La2Rh4Ge3Si [P-4m2], neutral La vacancy, 30-atom cell | DFT-HSE06 | N(E) within ~0.4 eV of E_F: 0.444 states/eV per atom
Ti₂WAl intermetallic [P4/mmm, #123] | DFT-HSE06 | N(E) within ~0.2 eV of E_F: 0.404 states/eV per atom | mean magnitude of the group velocity on the Fermi surface: 5.228 10⁵ m/s
Hg₂Zn₄SeTe₅ [Cm, #8], neutral Te(Hg) (next to 2 Se and 2 Te), 36-atom cell, from the pure elements | PET-OMAD-S (machine-learned potential) | defect formation energy: 1.70 eV
FrInO₂ (francium indium oxide) [I4̄2d, #122], (1 1 0)-oriented surface, 11.2 Å film | DFT-HSE06 | ⟨d_NN⟩: 2.257 Å | film thickness (nucleus to nucleus): 10.16 Å | minimum distance between any two atoms: 1.932 Å
YSc2N [R-3m], neutral Y vacancy, 36-atom cell | DFT (LDA) | N(E) within ~0.4 eV of E_F: 0.987 states/eV per atom
Au₂Cu₃InSn₆ intermetallic [R3̄, #148], (112̄0)-oriented surface, 3.7 Å film | DFT-r2SCAN | E_surf: 0.54 J m⁻²
Hf₃Zr₂N₄ (hafnium zirconium nitride) [C2/m, #12] | DFT-HSE06 (remark: doubtful: it includes the strain energy of another functional's geometry) | E_form: -1.63 eV per atom
AlBAs₂ [P4̄m2, #115], P(As) (next to 2 Al and 2 B), 1 in 16 | DFT-r2SCAN | unit-cell edge length a: 3.653 Å | c: 10.73 Å | mean dopant-site bond length (CN = 4): 2.210 Å | change in cell volume per atom: -0.810 %
SrZn₃Ga intermetallic [I4mm, #107] | DFT-r2SCAN | N(E) within ~0.4 eV of E_F: 0.413 states/eV per atom
PtZn₃ intermetallic, (100)-cut slab, about 8 Å thick, with Co for the outermost Pt | HISS (remark: doubtful) | total magnetic moment per atom: 0.27 Bohr magnetons per atom
SrCuBiS₃ (strontium copper bismuth sulfide) [P2₁/m, #11], (0 1 0)-oriented surface, 7.9 Å film | HLE16 | CBM depth below vacuum: 3.84 eV
ZrWCoSi₂ (zirconium tungsten cobalt silicide) [I4̄m2, #119], (1 0 0)-oriented surface, 3.7 Å film | BLYP | N(E) within ~0.2 eV of E_F: 0.862 states/eV per atom | highest spin magnetic moment among all atomic sites: 0.001 Bohr magnetons
Zn₃Ta₂O₈ (zinc tantalum oxide) [C2/c, #15], Co(Zn) (site 1 of 2), 1 in 6 | PBEsol+SOC | total magnetic moment per cell: 2.996 Bohr magnetons | highest spin magnetic moment among all atomic sites: 2.497 Bohr magnetons | maximum absolute local orbital moment: 0.181 Bohr magnetons
ThTl2F6 [P-62m], neutral F vacancy (1-fold site), 27-atom cell | DFT-PBEsol (remark: doubtful: the moment doesn't fit the electron count, so bands are partly filled on this k-mesh) | calculated maximum gap around the Fermi energy: 3.231 eV | calculated HOMO-LUMO gap: 0.000 eV
Ba₂AgCuTe₂F₂ [P4̄m2, #115], neutral v(F) (site 2 of 2), 32-atom cell | DFT-HSE06 | calculated maximum gap around the Fermi energy: 0.921 eV | calculated HOMO-LUMO gap: 0.778 eV | total magnetic moment per cell: 1 Bohr magnetons | highest spin magnetic moment among all atomic sites: 0.035 Bohr magnetons
SrCu₂Si₂ (strontium copper silicide) [I4/mmm, #139], Li(Cu), 1 in 10 | DFT-PBEsol | substitutional energy: 0.14 eV
NaCaClBr₂ [Cmcm, #63] | WC | effective mass of electrons: 0.35 m_e
MnPtSe4 [C2/m] | sX-LDA (remark: not the ground state) | highest spin magnetic moment among all atomic sites: 4.425 Bohr magnetons
SrFe₂PAs [I4mm, #107] | r2SCAN+SOC | N(E) within ~0.4 eV of E_F: 0.617 states/eV per atom
Al₇As₄Sb₃ [Imm2, #44] | PBEsol+D3(BJ) | calculated maximum gap around the Fermi energy: 0.729 eV | calculated HOMO-LUMO gap: 0.729 eV [experiment: Al7As4Sb3 (alloy, F-43m): band gap = 1.64 eV (film, photocurrent spectrum)]
Tl₂HgSe₂ (thallium mercury selenide) [Pbam, #55] | PBEsol+D3 (remark: doubtful: it includes the strain energy of another functional's geometry) | E_form: -0.22 eV per atom
Mn₂CrCGe [I4/mcm, #140] | SevenNet-l3i5 (machine-learned potential) | E_form: -0.13 eV per atom
LaIrAs₂ (lanthanum iridium arsenide) [R3̄m, #166], (112̄0)-oriented surface, 6.1 Å film | optB88-vdW | N(E) within ~0.2 eV of E_F: 0.690 states/eV per atom
IrCu₃ intermetallic [P6₃/mmc, #194] | DFT-r2SCAN | mean atomic volume: 12.3 Å³/atom